r2SCAN+rVV10 run on TaPtS2Se2 in C2/m finished: E_f = -0.65 eV/atom
Tersoff (force field) run on ZnO in F-43m, -3% biaxial strain in the (110) plane finished: atomic volume = 11.6 Å³ per atom [expt.: unstrained ZnO (P63mc): volume 11.90 Å³/atom (293 K, diffraction)]
HSEsol run on Mg3ZnO4 in Pm-3m finished: calculated bandgap energy = 4.06 eV
RPBE run on rock-salt SrO in Fm-3m finished: atomic volume = 18.3 Å³ per atom [expt.: volume 17.19 Å³/atom (298 K, diffraction)]
r2SCAN run on Ba2HfRuO6 in Fm-3m finished: magnetic moment per atom = 0.20 μB/atom
rSCAN run on ZrTiGe2Si2 in C2, +2% biaxial strain in the (001) plane finished: density of states N(E) averaged over approximately EF ± 0.2 eV = 0.333 states/eV per atom
PBEsol run on Sc3In2N5 in R-3m, +2% uniaxial strain along [0001] finished: length of lattice vector a = 3.210 Å, lattice constant c = 39.96 Å, calculated density = 6.072 g/cm³, mean NN distance = 2.271 Å, shortest In nearest-neighbour distance = 2.316 Å, first-shell In bond distance (max.) = 2.320 Å
PBE run on CsH2SbO4 in P21, -2.25% biaxial strain in the (001) plane finished: length of lattice vector a = 5.046 Å, cell length b = 6.865 Å, lattice constant c = 8.632 Å, calculated density = 3.664 g/cm³, mean NN distance = 1.518 Å, shortest Sb nearest-neighbour distance = 1.881 Å